Computed values

When a neutral Al-on-Ga antisite in InGaAlAs3 (space group P3m1) (24-atom cell, from the pure elements) is calculated with PBE+D3(BJ), the energy of formation is -0.22 eV.

We ran DFT (PBE) on Al at the Ni position (AlNi) in Co-Pt-Ni compound CoPt2Ni (space group Pmmm) (with 25% aluminum) and found that its density of states within about 0.4 eV of the Fermi energy is 1.132 states/eV per atom, its spin polarisation near the Fermi level is -51.17 %, its total spin moment ms of the cell is 11.83 μB and its maximum local spin moment is 1.923 μB.

We ran DFT (PBEsol) on a neutral vacancy on the C sublattice (VC) (site 1 of 3) in Si2CGe (space group Pm) (24 atoms/cell) and found that its average outward displacement of the defect's nearest neighbors is -0.206 Å and its largest displacement magnitude among host-lattice atoms is 0.476 Å.

We ran HSE06@PBE on In3P2As(11-20) surface (space group P3m1) (4.2 Å thin film) and found that its computed smallest direct gap is 2.405 eV.

When a neutral vacancy on the Mo sublattice (VMo) (site 1 of 2) in δ3-molybdenum mononitride (32 atoms/cell) is calculated with DFT (r2SCAN), the density of states within about 0.4 eV of the Fermi energy is 0.411 states/eV per atom.

We ran DFT (PBE) on the (11-20) surface of MgSiN2 (space group R3m) (9.3 Å film) and found that its surface energy γ is 0.87 J/m2.

When titanium tin selenide (TiSnSe4) (space group P2/m) is calculated with DFT (LDA), the frequency of the lowest Γ-point optical mode (negative values denote imaginary frequencies) is 51.88 cm-1.

We ran DFT (r2SCAN) on the (100) surface of TiWO5 (space group Pmn21) (3.8 Å film) and found that its computed smallest direct gap is 3.093 eV.

We ran DFT (LDA) on a neutral vacancy on the vanadium sublattice (v_V) in vanadium(IV) selenide (space group P-3m1) (supercell of 24 atoms, under selenium-rich conditions) (remark: doubtful: it includes the strain energy of another functional's geometry) and found that its energy of formation is 1.13 eV.

When a sheet of HfSn3S4Se2Te2 is calculated with PET-OMAD-S (machine-learned potential), the mixing energy relative to isostructural Sn2S2SeTe and Hf2S2SeTe sheets is 19.44 meV/atom.

When a neutral Ti-on-Ba antisite in Ba2ZrTiO6 (space group Fm-3m) (30-atom cell) is calculated with DFT (PBEsol), the average outward displacement of the defect's nearest neighbors is -0.042 Å and the largest displacement magnitude among host-lattice atoms is 0.594 Å.

We ran DFT (PBEsol) on Hf3CN2 (space group Immm) and found that its computed band-gap energy is 0.00 eV.

We ran RPBE on Ge3ZnO4 (space group Cmmm) (remark: doubtful: it includes the strain energy of another functional's geometry) and found that its ΔEf is -0.63 eV per atom.

We ran r²SCAN+D4 on a freestanding sheet of Sb2SeTe2 (space group R3m) (number of layers: 3) and found that its computed band-gap energy is 0.19 eV. Experiment gives bulk Sb2SeTe2 (R-3m) a band gap of 0.34 eV (296 K, optical transmission).

We ran r²SCAN+rVV10 on the (110) surface of L10 FeNi (space group P4/mmm) (8.7 Å film) and found that its net magnetic moment μ is 1.80 Bohr magnetons per atom.

When a sheet of TiSn2S3Se3 (space group R3) (3 layers) is calculated with PBE+D3(BJ), the cleavage energy is 0.39 J/m2.

We ran HSE06+D3(BJ) on the (11-20) surface of Sr-Ag-Au-Bi compound Sr2AgAuBi2 (space group P-6m2) (7.4 Å thin film) (remark: doubtful: the step to a band edge, which was taken from another method's bands, may not hold here) and found that its electron work function is 4.03 eV.

When neutral interstitial H (H_i) in ordered Ta0.8Nb0.2C (space group C2/m) (30 atoms/cell) is calculated with DFT (PBEsol), the density of states within about 0.4 eV of the Fermi energy is 0.311 states/eV per atom.

When a freestanding sheet of ordered Sc2Se0.5Te2.5 is calculated with DFT (PBE), the ΔEf is -1.14 eV per atom.

When B at the Ge position (BGe) (site 3 of 4) in Ge2Si (space group P-1) (on 1 of 16 sublattice sites) is calculated with AM05 (remark: doubtful), the substitution energy E_sub is 0.95 eV.

We ran MACE-MPA-0 (machine-learned potential) on MnBiSbTe4 (space group R3m) (remark: doubtful: it includes the strain energy of another functional's geometry) and found that its ΔEf is -0.17 eV per atom.

When Ti at the Nb position (TiNb) in lithium niobite (LiNbO2) (+1% biaxial strain in the (0001) plane, 1/8 doping) is calculated with DFT (PBE), the computed largest Eg near the Fermi energy is 1.256 eV and the computed energy of the lowest unoccupied state relative to the highest occupied state is 0.000 eV.

When Sn at the In position (SnIn) (site 1 of 4) in ordered InP0.75As0.25 (space group P1) (on 1 of 16 sublattice sites) is calculated with DFT (PBEsol) (remark: doubtful), the substitution energy E_sub is 0.89 eV.

When scandium copper indium oxide (ScCu2InO4) (space group C2/m) is calculated with MACE-MPA-0+D3(BJ) (machine-learned potential), the Hill-averaged shear modulus GH is 36.00 GPa, the VRH Young's modulus is 98.84 GPa, the VRH Poisson's ratio is 0.373, the longitudinal wave velocity of the polycrystalline aggregate is 5.718 km/s, the aggregate shear-wave velocity VS is 2.575 km/s and the Debye temperature ΘD from the average sound velocity is 363.9 K.

When a neutral vacancy on the Si sublattice (VSi) in wurtzite carborundum (supercell of 36 atoms, under silicon-rich conditions) is calculated with PET-OMat-S (machine-learned potential), the energy of formation is 7.62 eV.

When the (010) surface of Ti-Al compound TiAl2 (space group Cmmm) (6.0 Å thin film) is calculated with DFT (LDA), the surface energy γ is 1.83 J/m2.

We ran DFT (PBE) on Zr2BC (space group R-3m) and found that its frequency of the lowest Γ-point optical mode (negative values denote imaginary frequencies) is 186.5 cm-1.

When ZrO2 (space group P42/nmc) is calculated with rigid-ion Morse (force field) (remark: doubtful: this method may have relaxed the cell to another structure than the given one), the V/N is 11.0 Å3/atom. Experimentally, it has a volume of 11.13 Å³/atom (diffraction).

When molybdenum diphosphide(100) surface (space group C2/m) (7.4 Å thin film) is calculated with DFT (PBE), the surface energy γ is 1.47 J/m2.

We ran revPBE on niobium molybdenum nitride (Nb5MoN6) (space group P-6m2) (remark: doubtful: it includes the strain energy of another functional's geometry) and found that its ΔEf is -0.98 eV per atom.

We ran DFT (PBE) on ZrTi2NbB8 (space group Cmmm) and found that its computed band-gap energy is 0.00 eV.

We ran PBE+D3(BJ) on BeI2 (space group C2/c) and found that its a is 8.429 Å, its unit cell dimension b is 11.28 Å and its unit-cell parameter c is 5.943 Å.